Simulation summary

TaFeB [No. 189], double counting: fixed, kelvin: 600 by r2SCAN+DMFT at 600 K with a fixed double counting => magnetic-ion PDOS normalized to the total DOS at the poorer DMFT gap edge (0 when the gap is absent or determined by a wide band) 0.00 %
wurtzite-derived cadmium germanium nitride by derived from a search for surface states (r2SCAN) (remark: may differ on a face or cut of like energy) => bulk bandgap retention at the surface with a semilocal functional 60 %
TiW<sub>3</sub> [No. 225] by r2SCAN => shear modulus of elasticity 89 GPa, Young modulus 241 GPa
Mg3Hg12WS16 [I-43m] by r2SCAN+rVV10 (remark: the magnetic order is undecided) => net magnetization 0.03 μB per atom
CaRuSn<sub>2</sub> [No. 63] by r2SCAN => average volume per atom 22.3 Å³/atom
alpha-manganese(II) molybdate, (001)-oriented surface by r2SCAN => surface energy per unit area 0.41 J m⁻²
dithallium tritelluride (Tl<sub>2</sub>Te<sub>3</sub>) [No. 15] by r2SCAN => B<sub>0</sub> 22 GPa
Nb<sub>4</sub>SiC<sub>3</sub> [No. 194] by r2SCAN => {0001} Wulff area fraction 10 %
Ba24FeSn7O40 [C2] by r2SCAN => enthalpy of formation -2.55 eV per atom
BaYCuS<sub>3</sub> [No. 63], (010)-oriented surface by RPBE (remark: on (010), C next to Ba, O to Ba and S) => DFT-RPBE CO<sub>2</sub> dissociation barrier starting from the gas-phase molecule 2.726 eV, dissociation barrier of adsorbed CO<sub>2</sub> (RPBE) 2.92 eV, transition-state energy E<sub>TS</sub> for dissociative adsorption of CO<sub>2</sub> with the RPBE functional 2.73 eV
Mg<sub>26</sub>PdSe<sub>27</sub> [No. 225] by B3LYP (remark: the magnetic order is undecided) => net magnetization 0.04 μB per atom
KSmF4 [Pnma] by G0W0 from r2SCAN (remark: 4f levels left out) => min. E<sub>g</sub>^dir (G0W0, r2SCAN start) 11.63 eV, E<sub>g</sub>,dir − E<sub>g</sub> (G0W0 on r2SCAN) 0.07 eV
Cd<sub>3</sub>BeTe<sub>4</sub> [No. 215] by HSE06 => lowest E<sub>f</sub> (antisite pair) 0.02 eV
Ba<sub>3</sub>Pb<sub>2</sub>(BO<sub>3</sub>)<sub>3</sub>Br [No. 20] by DD-r2SCANH with spin-orbit coupling => difference between the lowest direct and fundamental band gaps (E<sub>dir</sub> − E<sub>g</sub>) in DD-r2SCANH 0.07 eV
Mg<sub>8</sub>ZnN<sub>6</sub> [No. 2] by r2SCAN => shear modulus of elasticity 59 GPa, Young modulus 151 GPa
BeZnSi<sub>2</sub>P<sub>4</sub> [No. 82], Mn interstitial defect (Mn<sub>i</sub>) by the study of a defect (r2SCAN, against HSE06's band edges) => defect formation energy E<sub>f</sub> (E<sub>F</sub> at midgap, most favorable chemical potentials) 2.27 eV, energy to form the interstitial from its elemental reservoir at a mid-gap Fermi level 1.79 eV
In<sub>5</sub>P<sub>3</sub>Te<sub>3</sub> [No. 7] by HSE06 => theoretical minimum direct energy gap 0.61 eV, theoretical band gap in the presence of spin-orbit coupling 0.53 eV
KBaPS<sub>4</sub> [No. 62], (101)-oriented surface by band alignment in G0W0 (on r2SCAN's bands) (remark: about 0.7 eV more on a face of like energy) => ionisation potential of the most stable crystal face from one-shot GW 6.21 eV, G0W0 electron affinity 1.91 eV
alpha-ThSi2-type LaGe2 [I41/amd], (110) surface by RPA, on RPBE's structures => CO adsorption energy E<sub>ads</sub> calculated within the random-phase approximation (RPA) -0.31 eV
(110)-oriented tetragonal Al₂BiSe₄ surface [#126] by r2SCAN => surface energy per unit area 0.30 J m⁻²
smirnite (Bi<sub>2</sub>O<sub>2</sub>(TeO<sub>3</sub>)) by HSE06 => theoretical minimum direct energy gap 3.36 eV, theoretical band gap in the presence of spin-orbit coupling 3.25 eV [lab value: band gap 3.21 eV]
Y<sub>2</sub>Al<sub>3</sub>Si<sub>4</sub> [No. 64] by r2SCAN => crystal density 3.76 g/cc, decomposition energy ΔE<sub>d</sub> (compound minus competing phases) 74 meV/atom, cohesive energy 4.57 eV per atom, DOS at the Fermi level 0.27 per eV per atom
LiNb2O5 [Cmcm] by r2SCAN => shear modulus of elasticity 50 GPa, Young modulus 134 GPa
Ni5ZrO4(BO3)2 [Pnma] by HSE06, on the structure from r2SCAN+U => high-frequency dielectric constant (HSE06) 3.98
Mg<sub>5</sub>Te<sub>4</sub>Se [No. 156], I replacing Te (ITe) by a hydrogen-like model (on r2SCAN+rVV10's band mass) (remark: a hydrogen-like estimate) => HSE06 trap depth of the deepest defect level, relative to the nearest band edge 0.09 eV, impurity donor depth below the bottom of the conduction band with the HSE06 hybrid functional 0.09 eV
CuGeAsS [Pca21] by r2SCAN => theoretical band gap E<sub>g</sub> 0.40 eV
Cu<sub>3</sub>Ir<sub>4</sub>O<sub>12</sub> [No. 204] by r2SCAN => crystal density 9.55 g/cc, decomposition energy ΔE<sub>d</sub> (compound minus competing phases) 72 meV/atom, cohesive energy 4.70 eV per atom, DOS at the Fermi level 0.69 per eV per atom
CuHf<sub>23</sub>N<sub>12</sub> [No. 25] by r2SCAN => net magnetization 0.00 μB per atom
Ba<sub>2</sub>CoTeO<sub>6</sub> [No. 12] by r2SCAN+U => average volume per atom 14.0 Å³/atom
GaAl<sub>2</sub>As<sub>3</sub> [No. 9] by HSE06 => theoretical band gap E<sub>g</sub> 2.08 eV
Y<sub>6</sub>MgFe<sub>2</sub> [No. 71], (110)-oriented surface by r2SCAN => work function 3.26 eV
V<sub>6</sub>AuSi [No. 200] by r2SCAN+rVV10 => enthalpy of formation -0.29 eV per atom